DFT (PBEsol) gives Pt<sub>3</sub>Nb (Pmmn) (+0.5% biaxial strain parallel to (100)) a volume of 15.4 Å³ per atom. Experiment gives unstrained Pt3Nb (P21/m) a volume of 15.35 Å³/atom (diffraction).
DFT (r2SCAN) gives beta-MoGe2 (I4/mmm) (+3% uniaxial strain along [100], other dimensions held) a density of states within about 0.2 eV of the Fermi level of 0.167 states/eV per atom, a mean Fermi velocity of 3.864 10⁵ m/s, an energy relative to the unstrained cell of 13.15 meV/atom and a uniaxial stress, positive in tension of 9.278 GPa.
hybrid DFT (HSE06) predicts that AlZn<sub>2</sub>Cu<sub>5</sub> (I4/mmm) has a volume of 12.7 Å³ per atom.
EAM (force field) gives NiPdFe (I4mm) a bulk modulus of 149 GPa.
DFT (r2SCAN) gives In2Ga2ZnCuO8 (Pm) a volume of 11.7 Å³ per atom.
PET-OMat-S (machine-learned potential) predicts that Ba3Sr5Mg (Imm2) (+1.5% biaxial strain in the (010) plane) has a volume of 53.6 Å³ per atom.
SG4 gives Li2CdSiS2Te2 (C2) a hole mass (harmonic mean over directions) of 1.134 m_e.
DFT (PBEsol) predicts that tetragonal Ir$_{2}$CoCuAl$_{2}$ (P4mm) has a volume of 12.5 Å³ per atom.
HSE06+D3(BJ) gives BiAs7S12 (Pm) (+0.8% biaxial strain in the (010) plane) a calculated band gap of 1.58 eV.
hybrid DFT (HSE06) predicts that AgHF<sub>2</sub> (silver hydrogen fluoride) (P6<sub>3</sub>/mmc) has a density of 4.149 g/cm³, a mean distance to the nearest neighbour of 1.475 Å, a lattice constant a of 3.817 Å, a lattice constant c of 9.320 Å and a mean distance from the Ag site to its 6 nearest neighbours of 2.509 Å.
DD-RSH-CAM gives antiperovskite Li<sub>3</sub>SeH a calculated band gap of 5.06 eV.
PET-OMat-S (machine-learned potential) gives Co<sub>2</sub>Mo (I4<sub>1</sub>/amd) a lowest optical phonon at the zone centre (negative if imaginary) of 99.25 cm⁻¹.
HSEsol predicts that AgLaSeSO<sub>8</sub> (P3m1) (-1.2% biaxial strain parallel to (0001)) has a calculated smallest direct gap of 4.905 eV.
r2SCAN+rVV10 gives K2MgCoH6 (P-3m1) (remark: doubtful: it includes the strain energy of another functional's geometry) a formation energy of -0.28 eV per atom.
hybrid DFT (HSE06) predicts that RhAgRb<sub>2</sub>F<sub>6</sub> (Fm-3m) (remark: doubtful) has a hole mass (harmonic mean over directions) of 6.069 m_e.
DFT (r2SCAN) predicts that Ni3Mo2Al (P4/mmm) has a density of 8.762 g/cm³, a mean distance to the nearest neighbour of 2.553 Å, a lattice constant a of 2.651 Å, a lattice constant c of 10.65 Å and a mean distance from the Ni site to its 14 nearest neighbours of 2.741 Å.
DFT (r2SCAN) predicts that CoLa<sub>2</sub>SiGe (Cm) (uniaxial strain ε = -0.8% along [100]) has a density of states within about 0.2 eV of the Fermi level of 0.762 states/eV per atom.
hybrid DFT (HSE06) gives Hf2Mg2C (R-3m) a formation energy of -0.40 eV per atom.
DFT (PBEsol) predicts that Hg<sub>4</sub>CdTe<sub>5</sub> (I-4) has a bulk modulus of 42 GPa.
DFT (PBEsol) gives Co<sub>2</sub>Rh<sub>2</sub>Ru<sub>3</sub> (R-3m) a formation energy of 0.13 eV per atom.
DFT (PBEsol) predicts that NbAlLu<sub>2</sub>O<sub>7</sub> (Cm) has a volume of 14.1 Å³ per atom.
hybrid DFT (HSE06) gives Mn<sub>2</sub>BaF<sub>6</sub> (P-31m) a magnetic moment of 1.11 μB per atom.
hybrid DFT (HSE06) predicts that CoFeBaP<sub>2</sub> (C2) (remark: doubtful: it includes the strain energy of another functional's geometry) has an energy relative to the I-4m2 order of 7.496 meV/atom.
optB88-vdW predicts that InSb<sub>2</sub>Se<sub>4</sub> (Cm) (Cm ordered phase) has a density of states within about 0.4 eV of the Fermi level of 0.340 states/eV per atom.